Calculations on ordered In0.6Al0.4P (010) [Cm] (6.1-Å-thick slab) with HSE06 yield a computed smallest direct gap of 1.501 eV. In the lab, In0.6Al0.4P (alloy, P63mc) shows a band gap of 2.23 eV (nanostructure, 300 K, photoluminescence).

With HSE06, we obtain for LaPtBi (11-20) [P63mc] (9.4-Å-thick slab) a computed smallest direct gap of 0.661 eV.

Calculations on CaZnAs [C2/m] with HISS yield a computed smallest direct gap of 1.336 eV.

With HSE06, we obtain for ordered Cd0.75Zn0.25S0.5Te0.5 (11-20) [P3m1] (10.7-Å-thick slab) a computed smallest direct gap of 2.144 eV.

Calculations on GeSe (100) [Imm2] (11.3-Å-thick slab) with HSE06 yield a computed smallest direct gap of 1.423 eV. In the lab, bulk GeSe (Pnma) shows a smallest direct gap of 1.15 eV (single crystal, room-temperature absorption).

With HISS, we obtain for Fr2TaOCl5 (100) [I4mm] (14.2-Å-thick slab) a computed smallest direct gap of 4.784 eV.

With r²SCAN+D3(BJ), we obtain for a sheet of SiTe [Cmc21] (2 layers) a computed smallest direct gap of 0.789 eV.

Calculations on MgS [P42/mnm] with LDA yield a computed smallest direct gap of 3.300 eV.

Calculations on ZrTeHI [R3m] with HSE06+D3(BJ) yield a computed smallest direct gap of 2.393 eV and a hole mass (harmonic mean over directions) of 0.602 m_e.

Calculations on the (001) surface of Bi2O2S [Pnnm] (7.6 Å film) with HSE06 yield a computed smallest direct gap of 2.556 eV.

With GW (G0W0 from r²SCAN), we obtain for a sheet of ordered W0.5Mo0.5S2 [Cm] (1-layer) a computed smallest direct gap of 2.706 eV. As measured, bulk W0.5Mo0.5S2 (alloy, P63/mmc) has a smallest direct gap of 1.92 eV (80 K, reflectance).

Calculations on Ga2AlP2Sb (010) [Cm] (4.0-Å-thick slab) with HSE06 yield a computed smallest direct gap of 2.517 eV.

With HLE16, we obtain for CuBiSF2 [Cmcm] a computed smallest direct gap of 2.836 eV.

With HSE06, we obtain for the (010) surface of orthorhombic-I HfO2 [Pbca] (5.0 Å film) a computed smallest direct gap of 5.406 eV. In the lab, bulk HfO2 (phase not stated) shows a smallest direct gap of 5.9 eV.

Calculations on a sheet of Bi2Sb2Se3Te3 [P2/m] (1 layer) with HISS+SOC yield a computed smallest direct gap of 0.781 eV.

Calculations on Bi2O3 (010) [Pbcn] (7.8-Å-thick slab) with r²SCAN+D4 yield a computed smallest direct gap of 3.137 eV. In the lab, bulk Bi2O3 (β, tetragonal, P-421c) shows a band gap of 2.58 eV.

With HSE06, we obtain for Sr2HgAsSb (100) [Cmc21] (9.2-Å-thick slab) a computed smallest direct gap of 1.679 eV.

With PBEsol, we obtain for KCd2Zn2As3 (11-20) [R-3m] (4.2-Å-thick slab) a computed smallest direct gap of 1.501 eV.

With HSEsol, we obtain for KTlCdSnTe4 (010) [I222] (12.6-Å-thick slab) a computed smallest direct gap of 2.005 eV.

With HSE06+D3(BJ), we obtain for PdCo2Ta4Se12 [C2/m] a computed smallest direct gap of 0.286 eV.

With HISS, we obtain for Pb3SnSe4 (100) [I4/mmm] (12.1-Å-thick slab) a computed smallest direct gap of 1.378 eV.

Calculations on SrS2O6 [R3] with N12-SX yield a computed smallest direct gap of 7.652 eV.

Calculations on the (100) surface of AuTlS2 [P4/mbm] (7.4 Å film) with HISS+SOC yield a computed smallest direct gap of 1.976 eV.

Calculations on Al3BNP3 (010) [Cm] (7.0-Å-thick slab) with HSE06 yield a computed smallest direct gap of 1.954 eV.